NaTbO2 (space group I41/amd, tetragonal)
functional: DFT-r2SCAN
average volume per atom: 13.8 Å³/atom

CsRb2KAu2Bi2 (space group Pm, monoclinic)
functional: r²SCAN+D3(BJ)-ATM
remark: doubtful
m_h* (harmonic average over directions): 1.763 m_e

Sc2AlN3 (space group P-3m1, trigonal)
functional: PET-OMAD-S (machine-learned potential)
remark: without LO-TO splitting
ω_max(Γ): 699 cm-1

CdZnAl4O8 (space group R3m)
functional: mBJ
calculated direct gap E_g,dir: 3.973 eV

HfRuNiSi2 (space group I-4m2, tetragonal)
functional: HSE12
average volume per atom: 14.1 Å³/atom

TiW2Nb3C3 (space group R3, rhombohedral)
functional: DFT-PBEsol
remark: without LO-TO splitting
ω_max(Γ): 696 cm-1

CaAgPO4 (space group I-4, tetragonal)
functional: RPA@r²SCAN
heat of formation: -2.30 eV per atom

PtS-type PtO
functional: DFT-PBEsol
average volume per atom: 12.7 Å³/atom
observed: volume 12.34 Å³/atom (diffraction)

CaCo2GeP (space group I4mm, tetragonal), on the lattice of SrCo2GeP
functional: DFT-r2SCAN
phonon-induced electrical resistivity parallel to the basal plane at 300 K: 30.55 micro-ohm cm
c-axis ρ_e-ph at 300 K: 40.10 micro-ohm cm
electron-phonon coupling constant λ: 0.341
electronic mean free path ℓ at 300 K: 5.771 nm

SbOCl2Br (space group C2/m, monoclinic)
functional: rVV10
effective mass of electrons: 0.76 m_e

FeNi4 (space group Immm, orthorhombic)
functional: DFT-r2SCAN
minimum optical phonon frequency ω_min at the Γ point (imaginary modes negative): 125.9 cm-1

InGaAlBAs4 (space group I-4, tetragonal)
functional: rev-vdW-DF2
heat of formation: -0.14 eV per atom

CaAsN (space group P21/m, monoclinic)
functional: DFT-r2SCAN
G_H: 36.71 GPa
VRH-averaged elastic modulus E: 93.13 GPa
Hill-averaged Poisson ratio: 0.269
longitudinal sound speed in the polycrystalline material: 5.460 km/s
polycrystalline transverse sound velocity: 3.071 km/s
elastic Debye temperature θ_D: 385.7 K

AlAsO4 (space group Cmmm, orthorhombic)
functional: OFR2
effective mass of electrons: 0.29 m_e

CaHgSe2 (space group R-3m, rhombohedral)
functional: PET-OMat-S+D3(BJ) (machine-learned potential)
remark: without LO-TO splitting
ω_max(Γ): 184 cm-1

CsK2At3 (space group P-3m1, trigonal)
functional: DFT-PBEsol
average volume per atom: 50.4 Å³/atom

KF (space group Fm-3m, cubic), +0.8% biaxial strain in the (111) plane
functional: DFT-r2SCAN
minimum optical phonon frequency ω_min at the Γ point (imaginary modes negative): 192.4 cm-1

Cu2SiS3 (space group Cmc21, orthorhombic), -3% biaxial strain in the (001) plane
functional: DFT-r2SCAN
calculated band gap: 1.32 eV
observed: unstrained Cu2SiS3 (Cc): band gap 2.56 eV (powder)

Nb2WB6 (space group R-3m), on the lattice of Mo2WB6
functional: DFT-r2SCAN
nearest-neighbor distance averaged over all atoms: 1.952 Å
mean Nb-site bond distance (CN = 12): 2.407 Å

CdZn2O3 (space group P3m1, trigonal)
functional: DFT-HSE06
heat of formation: -1.31 eV per atom

BaRhGe3 (space group I4mm, tetragonal)
functional: DFT-PBEsol
heat of formation: -0.63 eV per atom

ZrNiAs (space group P63/mmc, hexagonal)
functional: DFT-HSE06
average volume per atom: 15.8 Å³/atom

GeSi10C (space group P3m1, trigonal), -1% biaxial strain in the (0001) plane
functional: DFT-r2SCAN
cell parameter a: 3.714 Å
cell length c: 18.52 Å
D_calc: 2.743 g cm⁻³
nearest-neighbor distance averaged over all atoms: 2.235 Å
minimum first-shell coordination distance d_min of C: 1.912 Å
longest C–neighbour distance in the first coordination sphere: 1.912 Å

YCuOSe (space group P4/nmm, tetragonal)
functional: DFT-r2SCAN
average volume per atom: 16.4 Å³/atom

BiNbO4 (space group P2/c, monoclinic)
functional: optPBE-vdW
average volume per atom: 13.6 Å³/atom
observed: BiNbO4 (P-1): volume 13.55 Å³/atom (diffraction)

KInO2 (space group Pna21, orthorhombic)
functional: r²SCAN+rVV10
average volume per atom: 17.0 Å³/atom

BaScSn (space group P4/nmm, tetragonal)
functional: revTPSS
average volume per atom: 33.6 Å³/atom

YGaH6 (space group R-3m, rhombohedral)
functional: HSE12s
calculated band gap: 0.00 eV

MnIn12 (space group Im-3, cubic)
functional: DFT-r2SCAN
magnetic moment: 0.30 Bohr magnetons per atom

K2ThI5Br (space group Cm, monoclinic)
functional: PET-OMat-S+D3(BJ) (machine-learned potential)
heat of formation: -1.70 eV per atom

CaClI (space group C2/m), +1.5% uniaxial strain along [001]
functional: r²SCAN+D3(BJ)
strain energy: 0.783 meV atom⁻¹
σ_uniaxial (tensile > 0): 0.484 GPa

PdPtS4Cl4 (space group P-1, triclinic)
functional: rVV10
G_H: 19.06 GPa
VRH-averaged elastic modulus E: 48.73 GPa
highest zone-center phonon frequency of the computed cell: 418.7 cm-1
mixing enthalpy with respect to C2/m PtS2Cl2 and C2/m PdS2Cl2: -0.080 meV atom⁻¹
Hill-averaged Poisson ratio: 0.279